Within DFT (r2SCAN), hexagonal Gd₅Rh₃ (space group P6₃/mcm, hexagonal) is found to have an E_f of -0.6 eV/atom. FeO (space group I4/mmm) was studied in r2SCAN+U, where its max. atomic moment equals 3.37 μ_B, its μ0M equals 0.00 T and its energy by which FM order is favored over the best competing order equals -59 meV per magnetic atom. In experiments on FeO (Fm-3m), the ordered moment is 4.03 μB (for Fe, for the composition Fe₀.₉₉O, at 8 K, by neutron diffraction, on a powder). tetragonal RbMgMnSb₂ (space group P4₂22, tetragonal) was studied in DFT (r2SCAN), where its density ρ equals 4.28 g/cc, its E_hull (compound itself excluded from the hull) equals 43 meV/atom, its cohesive energy of the solid equals 2.65 eV/atom and its electronic density of states at the Fermi level N(EF) equals 0.24 per eV per atom. monoclinic MoCl₂ (space group C2/m, monoclinic) was studied in r2SCAN+U+rVV10, where its max. atomic moment equals 2.53 μ_B and its μ0M equals 0.00 T.